hybrid DFT (HSE06) run on AgAl2Sc3Se8 in R3m finished: lattice constant a = 7.779 Å, lattice constant c = 19.15 Å, density = 4.610 g/cm³, mean distance to the nearest neighbour = 2.511 Å
DFT (r2SCAN) run on CsCl-type AlPd finished: lattice constant a = 3.052 Å, density = 7.790 g/cm³, mean distance to the nearest neighbour = 2.643 Å, mean distance from Al to its 8 nearest neighbours = 2.643 Å; vs experiment: a = 3.053 Å (B2, high-temperature phase, 560-700 C), density 7.812 g/cm³ (cubic, phase stable above 1128 K, X-ray)
DFT (r2SCAN) run on Cu2GeSTe2 in Imm2 finished: lattice constant a = 4.182 Å, lattice constant b = 12.25 Å, lattice constant c = 5.568 Å, density = 5.671 g/cm³, mean distance to the nearest neighbour = 2.386 Å, shortest distance from Cu to its first shell of neighbours = 2.263 Å
DFT (r2SCAN) run on beta-trisilicon tetranitride, -2% axial strain in the [0001] direction finished: lattice constant a = 7.633 Å, lattice constant c = 2.848 Å, density = 3.243 g/cm³, mean distance to the nearest neighbour = 1.723 Å, shortest distance from Si to its first shell of neighbours = 1.721 Å, longest distance from Si to its first shell of neighbours = 1.733 Å; vs experiment: unstrained Si3N4 (P63/m): a = 7.601, c = 2.906 Å (200 K, diffraction); unstrained Si3N4 (β, P63/m): density 3.1 g/cm³ (ceramic, hot-pressed)
hybrid DFT (HSE06) run on La2BaO4 in Cmcm finished: lattice constant a = 3.623 Å, lattice constant b = 12.00 Å, lattice constant c = 11.79 Å, density = 6.209 g/cm³, mean distance to the nearest neighbour = 2.435 Å
hybrid DFT (HSE06) run on TiZnCu2S2Se2 in Fmm2 finished: lattice constant a = 7.771 Å, lattice constant b = 7.816 Å, lattice constant c = 10.91 Å, density = 4.634 g/cm³, mean distance to the nearest neighbour = 2.330 Å
DFT (r2SCAN) run on HgCu2SiSSe3 in Cm finished: lattice constant a = 8.024 Å, lattice constant b = 8.052 Å, lattice constant c = 6.668 Å, density = 5.990 g/cm³, mean distance to the nearest neighbour = 2.301 Å, β of the conventional cell = 126.5 °
DFT (r2SCAN) run on RhLiS2 in P-3m1 finished: lattice constant a = 3.563 Å, lattice constant c = 5.717 Å, density = 4.597 g/cm³, mean distance to the nearest neighbour = 2.452 Å, shortest distance from Rh to its first shell of neighbours = 2.393 Å, longest distance from Rh to its first shell of neighbours = 2.393 Å
r2SCAN+D3(BJ) run on AlSe2 in C2/m finished: lattice constant a = 6.633 Å, lattice constant b = 3.676 Å, lattice constant c = 11.10 Å, density = 4.600 g/cm³, mean distance to the nearest neighbour = 2.452 Å, mean distance from Al to its 5 nearest neighbours = 2.530 Å
DFT-PBEsol run on cesium hexachloroplutonate(IV) in P-3m1, +0.8% (11-20) biaxial strain finished: lattice constant a = 7.406 Å, lattice constant c = 6.077 Å, density = 4.183 g/cm³, mean distance to the nearest neighbour = 2.816 Å, shortest distance from Cs to its first shell of neighbours = 3.671 Å, longest distance from Cs to its first shell of neighbours = 3.733 Å; vs experiment: unstrained Cs2PuCl6 (K2GeF6 type, P-3m1): a = 7.43, c = 6.03 Å (powder)
DFT (r2SCAN) run on AlPtNiTi in F-43m, under an applied pressure of 8 GPa finished: lattice constant a = 5.983 Å, density = 10.19 g/cm³, mean distance to the nearest neighbour = 2.591 Å, mean distance from the Pt site to its 8 nearest neighbours = 2.591 Å
DFT (r2SCAN) run on Pd3InSn2 in Cmmm finished: lattice constant a = 5.651 Å, lattice constant b = 9.797 Å, lattice constant c = 4.420 Å, density = 9.113 g/cm³, mean distance to the nearest neighbour = 2.760 Å, mean distance from Pd to its 10 nearest neighbours = 2.795 Å
DFT (r2SCAN) run on CuHg2GaTe3S in Cm finished: lattice constant a = 8.568 Å, lattice constant b = 8.638 Å, lattice constant c = 7.518 Å, density = 6.859 g/cm³, mean distance to the nearest neighbour = 2.502 Å, β of the conventional cell = 124.3 °
hybrid DFT (HSE06) run on ordered Ba0.8Sr0.2Te in R-3m finished: lattice constant a = 4.931 Å, lattice constant c = 60.41 Å, density = 4.991 g/cm³, mean distance to the nearest neighbour = 3.477 Å, shortest distance from Ba to its first shell of neighbours = 3.510 Å, longest distance from Ba to its first shell of neighbours = 3.510 Å
DFT (r2SCAN) run on YScInN3 in P3m1 finished: lattice constant a = 3.340 Å, lattice constant c = 8.019 Å, density = 6.232 g/cm³, mean distance to the nearest neighbour = 2.323 Å, shortest distance from Sc to its first shell of neighbours = 2.274 Å, longest distance from Sc to its first shell of neighbours = 2.330 Å
DFT (r2SCAN) run on Ru2SrO6 in P-31m, -1.5% (0001) biaxial strain finished: lattice constant a = 5.179 Å, lattice constant c = 5.225 Å, density = 5.278 g/cm³, mean distance to the nearest neighbour = 1.989 Å, shortest distance from O to its first shell of neighbours = 1.922 Å, longest distance from O to its first shell of neighbours = 1.922 Å; vs experiment: unstrained Ru2SrO6 (P-31m): a = 5.206, c = 5.235 Å (295 K, powder diffraction)